Simulation summary

1. Co3Ir in P-6m2: PET-OMat-S (machine-learned potential) cell volume per atom 12 Å3/atom
2. Li3Bi in P63/mmc, -0.8% axial strain in the [0001] direction: DFT-PBE lattice parameter a 4.790 Å, lattice parameter c 8.442 Å, mass per unit volume 4.550 g/cc, mean nearest-neighbor separation 2.753 Å, shortest Li nearest-neighbour distance 2.741 Å, longest Li–neighbour distance in the first coordination sphere 3.137 Å [expt.: unstrained Li3Bi (Fm-3m): density 5.03 g/cm³ (X-ray density)]
3. In3Al4P3As4 in R3m, (0001)-plane biaxial strain: +0.8%: DFT-PBEsol me* 0.08 m_e
4. CdZnO2 in P3m1, -1% axial strain in the [0001] direction: DFT-PBEsol (remark: without LO-TO splitting) highest-frequency Γ mode without LO–TO splitting 549 cm^-1
5. InI, 2D sheet: DFT-PBEsol lattice parameter a 4.781 Å, mean nearest-neighbor separation 3.167 Å, distance between the outermost atomic planes 3.467 Å
6. Li2Ca2SbAs in Pmm2, +2.4% axial strain in the [100] direction: DFT-PBE DOS near EF (about ±0.2 eV) 0.126 states/eV per atom, E(ε) − E(0) 2.373 meV per atom, uniaxial stress (+ tensile, − compressive) 1.576 GPa
7. W2GeSi3 in Cm: DFT (LDA) DOS near EF (about ±0.2 eV) 0.116 states/eV per atom
8. D024 HfPd3 in P63/mmc: DFT (r2SCAN) lattice parameter a 5.620 Å, lattice parameter c 9.228 Å, mass per unit volume 13.10 g/cc, mean nearest-neighbor separation 2.795 Å [expt.: a = 5.595, c = 9.192 Å (diffraction)]
9. Rb2PdF6 in Fm-3m: SevenNet-0+D3(BJ) (machine-learned potential) (remark: without LO-TO splitting) highest-frequency Γ mode without LO–TO splitting 598 cm^-1
10. Zr2SnHfO8 in I-42m: DFT-PBE cell volume per atom 12 Å3/atom
11. PbHgS2 in R-3m: DFT (LDA) (remark: doubtful: so small a gap may close between the k-points) calculated band gap Eg 0.0 eV
12. B2 RbBr, +0.75% axial strain in the [110] direction: DFT-PBE softest optical mode frequency at q = 0 (negative if unstable) 58.60 cm^-1
13. CdHfO3 in Pm-3m: DFT (r2SCAN) (remark: doubtful) DOS near EF (about ±0.2 eV) 0.023 states/eV per atom
14. Pd4GeSi in C2/m: PET-OMat-S (machine-learned potential) (remark: doubtful) polycrystalline shear modulus in the Voigt-Reuss-Hill approximation 22.51 GPa, E_Hill 64.13 GPa, Poisson's ratio (Hill) 0.424, longitudinal acoustic velocity (polycrystalline average) 4.375 km/s, transverse acoustic velocity vT in polycrystalline form 1.586 km/s, Debye temperature from elastic constants 211.6 K
15. CoNi3GeSi3 in Pm, (010)-plane biaxial strain: +3%: WC DOS near EF (about ±0.2 eV) 0.318 states/eV per atom
16. TlCl in Fm-3m, +2.25% [110]/[001] shear strain: DFT-PBE E(ε) − E(0) 0.254 meV per atom, shear stress σs 0.094 GPa
17. cubic Rb3Bi, -1.6% axial strain in the [110] direction: RPBE DOS near EF (about ±0.2 eV) 0.046 states/eV per atom, E(ε) − E(0) 0.427 meV per atom, uniaxial stress (+ tensile, − compressive) -0.185 GPa
18. Ga3Al3NP5 in Pmm2: DFT (LDA) hole effective mass (harmonic mean over directions) 0.298 m_e
19. Cr2Co5Ge5 in Cmcm: DFT-PBE net magnetization 0.1 μ_B/atom
20. MnZn in Pm-3m: DFT-PBE net magnetization 1.4 μ_B/atom
21. SrMg2 in I4/mmm: optB88-vdW (remark: doubtful: it includes the strain energy of another functional's geometry) ΔHf 0.0 eV atom⁻¹ [expt.: SrMg2 (Laves phase, P63/mmc): formation enthalpy -21.3 kJ/mol, or -0.0737 eV/atom]
22. HfTiSi2 in Pmc21, -2.4% axial strain in the [100] direction: DFT-PBEsol calculated band gap Eg 0.0 eV
23. ZrNbN2 in R-3m: DFT (r2SCAN) DOS near EF (about ±0.2 eV) 0.352 states/eV per atom, Fermi velocity averaged over the Fermi surface 8.409 10⁵ m/s
24. Ba2ZrTiO6 in P4/mmm: rigid-ion Morse (force field) polycrystalline shear modulus in the Voigt-Reuss-Hill approximation 95.99 GPa, E_Hill 242.5 GPa, elastic constant C11 310.6 GPa, elastic constant C12 96.77 GPa, elastic constant C13 104.0 GPa, elastic constant C33 305.4 GPa
25. CsI in Fm-3m, (111)-plane biaxial strain: +1%: PET-MAD-S 1.6+D3(BJ) (machine-learned potential) E(ε) − E(0) 0.249 meV per atom, average in-plane stress (tensile positive) 0.088 GPa
26. In7GaGeSe7 in P3m1: r2SCAN+rVV10 mass per unit volume 5.481 g/cc, mean nearest-neighbor separation 2.631 Å, lattice parameter a 3.951 Å, lattice parameter c 33.59 Å, mean bond length between the Ge site and its 3 nearest neighbours 2.813 Å
27. CrMoN2 in Pmm2, (001)-plane biaxial strain: +2%, cell clamped out of plane: DFT-PBEsol DOS near EF (about ±0.2 eV) 0.697 states/eV per atom, Fermi velocity averaged over the Fermi surface 3.247 10⁵ m/s
28. Na4PNI2 in P3m1: PBE+D3 (remark: doubtful: it includes the strain energy of another functional's geometry) ΔHf -0.8 eV atom⁻¹
29. Sn2Bi2Te5 in Cm, on the lattice of Ge2Bi2Te5: HSE03 calculated band gap Eg 0.0 eV
30. WIr in Pm-3m, in the unit cell of WAg: DFT-PBE DOS near EF (about ±0.2 eV) 1.789 states/eV per atom, Fermi velocity averaged over the Fermi surface 4.077 10⁵ m/s
31. GeSi3O8 in Pmmm: DFT-PBE me* 0.41 m_e
32. Li3In in I4/mmm: DFT-PBEsol elastic constant C44 31.09 GPa